Computed values

crystal	space group	system	functional	remark	result	lab value
Co8Ga	I4/mmm	Zn substituting for Co (next to 11 Co and 1 Ga), 12.5% Zn	DFT (LDA)	-	density of states within about 0.4 eV of the Fermi energy 1.165 states/eV per atom; spin polarization P close to the Fermi level -49.75 %; total magnetic moment per cell 9.192 Bohr magnetons; maximum site-projected spin moment 1.383 Bohr magnetons	-
SrCuP	No. 187	(11-20) surface, slab thickness = 6.1 Å	DFT-r2SCAN	-	average nearest-neighbor distance 2.486 Å; separation of the film's two opposite outermost atomic planes 4.268 Å; closest atom–atom distance 2.229 Å	-
ZrNH	F-43m	(110) surface, 5.3 Å film	r2SCAN+SOC	doubtful: it includes the strain energy of another functional's geometry	surface energy γ 1.53 J/m2	-
TaSe4	No. 15	neutral Se-on-Ta antisite defect, Se-rich environment, 30 atoms per supercell	DFT-r2SCAN	-	E_f 2.55 eV	-
InSnBi	F-43m	Tl substituting for In, 1 in 8	DFT-r2SCAN	-	density of states within about 0.4 eV of the Fermi energy 0.405 states/eV per atom	-
RuIrCu2Al8	No. 21	Pb substituting for Al (next to 11 Al, 2 Cu, 1 Ir and 1 Ru), 1-in-24 replacement	DFT-HSE06	-	density of states within about 0.4 eV of the Fermi energy 0.305 states/eV per atom	-
ordered Rb0.8K0.2F	No. 87	(100) surface, slab thickness = 8.8 Å	DFT-r2SCAN	-	computed band gap Eg 5.47 eV	-
NbRuCoAg	No. 47	Au substituting for Co, 1-in-8 replacement	MACE-MPA-0 (machine-learned potential)	doubtful: it relaxed to a cell whose proportions differ from the given one's by over 8%	ΔE_sub -0.09 eV	-
germanium(II) sulfide	No. 186	freestanding sheet, N = 2 layers	HISS	-	computed band gap Eg 1.97 eV	GeS (Pnma): band gap 1.6 eV (nanostructure, 60 layers, absorption edge)
Pt2B	Pnnm	(010) surface, 8.4 Å film	DFT-PBEsol	doubtful	density of states within about 0.2 eV of the Fermi energy 0.323 states/eV per atom	-
HfCu2Ni	No. 31	-	DFT-HSE06	doubtful: it includes the strain energy of another functional's geometry	enthalpy of mixing ΔH_mix from the Pmmn end members HfNi3 and HfCu3 -3.584 meV atom⁻¹	-
stannite Cu2HgGeS4	-	-	DFT-HSE06	-	median photon energy hν for optical transitions 5.227 eV	-
Ti4MnCo5	No. 123	(110) surface, slab thickness = 8.3 Å	DFT-PBEsol	-	density of states within about 0.2 eV of the Fermi energy 0.705 states/eV per atom; spin polarization P close to the Fermi level 8.67 %; maximum site-projected spin moment 3.372 Bohr magnetons	-
Sr2RhNi3Sb4	No. 115	neutral vacant Ni site (4-fold site), 30-site supercell	DFT-r2SCAN	-	density of states within about 0.4 eV of the Fermi energy 0.578 states/eV per atom	-
Ba6Mg7	No. 166	Pb substituting for Mg (3-fold site), 1-in-14 replacement	DFT-r2SCAN	-	density of states within about 0.4 eV of the Fermi energy 0.964 states/eV per atom	-
MgZn2WO6	No. 146	Al substituting for Zn (3-fold site), 1-in-8 replacement	DD-r2SCANH	-	computed widest gap in the density of states around EF 3.653 eV; computed electronic gap between occupied and empty levels 0.688 eV; total magnetic moment per cell 1 Bohr magnetons; maximum site-projected spin moment 0.184 Bohr magnetons	-
MnPdCu4	No. 216	neutral Mn-on-Pd antisite defect, 24-site supercell	DFT-r2SCAN	-	mean outward displacement of first-shell atoms from the defect site 0.005 Å; largest displacement of a host atom 0.064 Å	-
Ge3Si2C	No. 156	(11-20) surface, slab thickness = 9.2 Å	DFT-PBEsol	-	density of states within about 0.2 eV of the Fermi energy 0.186 states/eV per atom	-
wurtz-stannite copper cadmium tin sulphide	-	Br substituting for S (site 1 of 3), 1-in-16 replacement	DFT-PBEsol	-	ΔE_sub 0.56 eV	-
1T'-tantalum(IV) telluride	-	Se substituting for Te (site 3 of 3), 1-in-18 replacement	r2SCAN+SOC	doubtful: it includes the strain energy of another functional's geometry	ΔE_sub -0.78 eV	-
SrLaCu2Sb2	P-3m1	-	DFT-HSE06	-	density of states within about 0.2 eV of the Fermi energy 0.305 states/eV per atom	-
MoPt2Cu	No. 123	-	PET-OMat-S (machine-learned potential)	-	K0 208 GPa	-
VAu3	P4/nmm	(100) surface, 6.2 Å film	DFT-PBEsol	-	work function 4.83 eV	-
InFeB2O6	R-3	-	DFT (LDA)	not the ground state	maximum site-projected spin moment 4.004 Bohr magnetons	-